DFT results

gallium(III) sulfide (space group C2/c, No. 15) / HSE06 / calculated band gap 3.3 eV [measured: Ga2S3 (Cc): band gap 3.2 eV]
coesite (silica), start: r²SCAN / GW (G₀W₀@r2SCAN) / calculated band gap 9.5 eV [measured: SiO2 (phase not stated): band gap 9.0 eV (indirect)]
hexagonal diamond Si (space group P63/mmc) / HSE06 / calculated band gap 1.0 eV [measured: band gap 1.2 eV (4-layer polytype, optical transmission)]
Cu1 F1 Se1 Sr1 (space group P4/nmm, No. 129) / HSE06 / calculated band gap 2.5 eV [measured: Cu1 F1 Se1 Sr1 (P4/nmm): band gap 2.8 eV (film, UV-vis-NIR optical transmission)]
As2 Cd1 Ge1 K1 (space group P-1, No. 2) / r2SCAN+rVV10 / calculated band gap 1.0 eV
In7AlBi8 (space group F-43m) / HSE06 / calculated band gap 0.0 eV
Al2 Mg2 O5 (space group Ima2, No. 46) / HSE06 / calculated band gap 5.0 eV
Fe3 Si1 W2 (space group P63/mmc, No. 194) / r2SCAN / calculated band gap 0.0 eV